Formula, Symmetry, Case, Theory, Result, experimental value
rhombohedral Rb₂O₆IBr, R3m, -, DFT (PBEsol), crystal density 4.405 g/cm3; nearest-neighbor distance averaged over all atoms 2.010 angstrom; unit-cell parameter a 6.240 angstrom; c 15.89 angstrom; average distance between Br and its 3 nearest neighbours 1.691 angstrom; average distance between I and its 3 nearest neighbours 1.822 angstrom, -
orthorhombic CuS₂ (copper disulphide), Pnnm, -, DFT (PBEsol), crystal density 4.489 g/cm3; nearest-neighbor distance averaged over all atoms 2.158 angstrom; unit-cell parameter a 4.641 angstrom; cell parameter along the b axis 5.742 angstrom; c 3.544 angstrom; average Cu-site bond length (6 nearest neighbors) 2.404 angstrom, "CuS2 (pyrite type, Pa-3): density = 4.24 g/cm³"
wurtzite ZnS, P63mc, started as wurtzite, DFT (PBEsol), crystal density 4.203 g/cm3; nearest-neighbor distance averaged over all atoms 2.320 angstrom; unit-cell parameter a 3.783 angstrom; c 6.211 angstrom; d_min(Zn–any atom) 2.320 angstrom, "density = 4.09 g/cm³ (wurtzite 2H, X-ray density), a = 3.81, c = 6.26 Å (wurtzite)"
HfNi2Ga, Fm-3m, -, DFT (PBEsol), crystal density 11.28 g/cm3; nearest-neighbor distance averaged over all atoms 2.596 angstrom; unit-cell parameter a 5.994 angstrom; average Hf-site bond length (8 nearest neighbors) 2.596 angstrom, a = 6.045 Å (diffraction)
rhombohedral AlGaP₂, R3m, -, DFT (PBEsol), crystal density 3.245 g/cm3; nearest-neighbor distance averaged over all atoms 2.361 angstrom; unit-cell parameter a 3.858 angstrom; c 18.90 angstrom; average P-site bond length (4 nearest neighbors) 2.362 angstrom, -
rock-salt strontium monoselenide, Fm3̄m, -, DFT (PBEsol), crystal density 4.629 g/cm3; nearest-neighbor distance averaged over all atoms 3.103 angstrom; unit-cell parameter a 6.206 angstrom; average Se-site bond length (6 nearest neighbors) 3.103 angstrom, "density = 4.54 g/cm³, a = 6.23 Å (cF8)"
hexagonal Nb₂WHfN₄, P6̄m2, -, DFT (PBEsol), crystal density 11.91 g/cm3; nearest-neighbor distance averaged over all atoms 2.172 angstrom; unit-cell parameter a 2.968 angstrom; c 11.04 angstrom; average W-site bond length (6 nearest neighbors) 2.159 angstrom, -
tetragonal SnSiO₄, I4₁/a, -, DFT (PBEsol), crystal density 5.966 g/cm3; nearest-neighbor distance averaged over all atoms 1.736 angstrom; unit-cell parameter a 4.684 angstrom; c 10.70 angstrom; average Sn-site bond length (8 nearest neighbors) 2.198 angstrom, -
trigonal Zn₂SrAs₂, P3̄m1, -, DFT (PBEsol), crystal density 5.596 g/cm3; nearest-neighbor distance averaged over all atoms 2.640 angstrom; unit-cell parameter a 4.190 angstrom; c 7.187 angstrom; average Zn-site bond length (4 nearest neighbors) 2.538 angstrom, "a = 4.223, c = 7.268 Å (powder X-ray diffraction)"
rhombohedral In₂Li₃, R3̄m, -, DFT (PBEsol), crystal density 4.512 g/cm3; nearest-neighbor distance averaged over all atoms 2.820 angstrom; unit-cell parameter a 4.696 angstrom; c 14.48 angstrom; average In-site bond length (14 nearest neighbors) 3.076 angstrom, "a = 4.748, c = 14.74 Å (diffraction)"
tetragonal Hf₂CN, P4/mmm, -, DFT (PBEsol), crystal density 13.46 g/cm3; nearest-neighbor distance averaged over all atoms 2.277 angstrom; unit-cell parameter a 3.221 angstrom; c 4.557 angstrom; average Hf-site bond length (6 nearest neighbors) 2.278 angstrom, -
cubic TlMgLi₂, Fm3̄m, -, DFT (PBEsol), crystal density 5.434 g/cm3; nearest-neighbor distance averaged over all atoms 2.887 angstrom; unit-cell parameter a 6.668 angstrom; average Tl-site bond length (8 nearest neighbors) 2.887 angstrom, a = 6.803 Å (diffraction)